{"formula": "tetragonal O4TiV", "sg": "I-4m2, #119", "case": "F222 before optimization", "xc": "PBE", "density [g/cm³]": 3.970, "mean distance to the nearest neighbour [Å]": 1.929, "lattice constant a [Å]": 3.771, "lattice constant c [Å]": 9.576, "shortest distance from V to another atom [Å]": 1.922}
{"formula": "monoclinic CrMo2N4Ti", "sg": "P2/m, #10", "xc": "r²SCAN", "formation energy [eV/atom]": -0.8}
{"formula": "InAsAl2P4", "sg": "P3m1", "xc": "HSE06", "calculated band gap [eV]": 0.0}
{"formula": "tetragonal InN2Sc", "sg": "P4/mmm, #123", "case": "uniaxial strain ∥ [001]: +1%", "xc": "PET-MAD-S 1.6 (machine-learned potential)", "volume [Å³/atom]": 12}
{"formula": "tetragonal EuNb2O6", "sg": "P4/mmm, #123", "xc": "PBEsol", "lattice constant a [Å]": 3.918, "lattice constant c [Å]": 7.924, "density [g/cm³]": 5.922, "mean distance to the nearest neighbour [Å]": 2.038, "shortest distance from Nb to its first shell of neighbours [Å]": 1.910, "longest distance from Nb to its first shell of neighbours [Å]": 2.052}
{"formula": "rhombohedral C4MoTa2V", "sg": "R-3m, #166", "case": "+1% (0001) biaxial strain", "xc": "PBEsol", "volume [Å³/atom]": 10}
{"formula": "tetragonal H2LiN", "sg": "P42/ncm, #138", "xc": "optB88-vdW", "remark": "doubtful", "hole mass (harmonic mean over directions) [m_e]": 1.579}
{"formula": "monoclinic BGa2InP4", "sg": "Pm, #6", "xc": "PBEsol", "volume [Å³/atom]": 19}
{"formula": "rhombohedral Al2LaO6Y", "sg": "R32, #155", "case": "-1% (10-10) biaxial strain", "xc": "MACE-MPA-0 (machine-learned potential)", "volume [Å³/atom]": 11}
{"formula": "Ti2SiGe", "sg": "P-6m2", "case": "-0.8% biaxial strain in the (0001) plane", "xc": "PBEsol", "volume [Å³/atom]": 17}
{"formula": "CuBiTe2", "sg": "R3m", "case": "at 2 GPa", "xc": "PET-MAD-S 1.6 (machine-learned potential)", "volume [Å³/atom]": 31}
{"formula": "trigonal SSeSn", "sg": "P3m1, #156", "case": "ordered, space group P3m1, 40% unlike pairs", "xc": "PET-OMat-S+D3(BJ) (machine-learned potential)", "volume [Å³/atom]": 24}
{"formula": "ZrTiSi4", "sg": "F222", "xc": "MS2", "volume [Å³/atom]": 15}
{"formula": "cubic CdHgS8Tm4", "sg": "F-43m, #216", "xc": "LDA", "magnetic moment [μB/atom]": 0.5}
{"formula": "tetragonal Co6MoTa", "sg": "P4/mmm, #123", "case": "+4.5% (001) biaxial strain", "xc": "WC", "density of states within about 0.2 eV of the Fermi level [states/eV per atom]": 0.904, "spin polarisation near the Fermi level [%]": -26.41, "largest spin moment on one atom [μB]": 0.643}
{"formula": "hexagonal N2NbTa", "sg": "P-6m2, #187", "xc": "r²SCAN", "remark": "doubtful: it includes the strain energy of another functional's geometry", "formation energy [eV/atom]": -1.2}
{"formula": "hexagonal diamond silicon", "case": "uniaxial strain ∥ [1-100]: -1.2%", "xc": "PBEsol", "remark": "doubtful: the gap is so narrow that the bands may be crossed or inverted", "calculated band gap [eV]": 0.1, "experimental value": "unstrained Si (4-layer polytype, P63/mmc): band gap = 1.2 eV (optical transmission)"}
{"formula": "rhombohedral Cd2SeTe", "sg": "R3m, #160", "case": "+1% (0001) biaxial strain", "xc": "PBE", "lowest optical phonon at the zone centre (negative if imaginary) [cm⁻¹]": 31.79}
{"formula": "fergusonite yttrium niobate", "case": "ε = -2.4% along [100], all other strain components zero", "xc": "PBEsol", "energy relative to the unstrained cell [meV/atom]": 6.159, "uniaxial stress, positive in tension [GPa]": -6.831}
{"formula": "trigonal CCr2Mo4N5", "sg": "P3m1, #156", "case": "-1.2% (0001) biaxial strain", "xc": "PBEsol", "strain normal to the (0001) plane [%]": 0.724}
{"formula": "orthorhombic B4MoTh", "sg": "Cmmm, #65", "xc": "PBEsol", "density of states within about 0.4 eV of the Fermi level [states/eV per atom]": 0.340}
{"formula": "YTaO4", "sg": "P21", "case": "-1% biaxial strain in the (001) plane", "xc": "PET-OMat-S+D3(BJ) (machine-learned potential)", "volume [Å³/atom]": 12, "experimental value": "unstrained YTaO4 (P2/c): volume = 12.21 Å³/atom (diffraction)"}
{"formula": "monoclinic CGeSn2", "sg": "Pm, #6", "xc": "rev-vdW-DF2", "formation energy [eV/atom]": 0.5}
{"formula": "chalcopyrite-type N2NaP", "case": "-2.4% equibiaxial strain in (001), other strain components zero", "xc": "PBE", "electron effective mass [m_e]": 0.81}
{"formula": "tetragonal BLaNNi", "sg": "P4/nmm, #129", "xc": "PBEsol", "density of states within about 0.2 eV of the Fermi level [states/eV per atom]": 0.427}
{"formula": "hexagonal CoTi", "sg": "P-6m2, #187", "xc": "LDA", "density of states within about 0.2 eV of the Fermi level [states/eV per atom]": 1.296, "mean Fermi velocity [10⁵ m/s]": 2.298}
{"formula": "cooperite (platinum(II) sulfide)", "case": "-2% (001) biaxial strain", "xc": "PBEsol", "lowest optical phonon at the zone centre (negative if imaginary) [cm⁻¹]": 106.7}
{"formula": "Cs2LuAgI6", "sg": "Fm-3m", "case": "+2.25% shear strain between [110] and [001]", "xc": "revPBE+D3(BJ)", "energy relative to the unstrained cell [meV/atom]": 0.270, "shear stress [GPa]": 0.137}
{"formula": "trigonal C5Pb2Si3", "sg": "P3m1, #156", "xc": "optB88-vdW", "hole mass (harmonic mean over directions) [m_e]": 0.431}
{"formula": "MnI2", "case": "sheet", "xc": "r²SCAN", "remark": "not the ground state", "electron affinity [eV]": 3.8}
{"formula": "rhombohedral GaMnOsPt", "sg": "R3m, #160", "case": "uniaxial strain ∥ [0001]: +1.5%", "xc": "PBE", "magnetic moment [μB/atom]": 0.0}
{"formula": "cubic CMgNi3", "sg": "Pm-3m, #221", "case": "3 GPa", "xc": "r²SCAN", "volume [Å³/atom]": 11}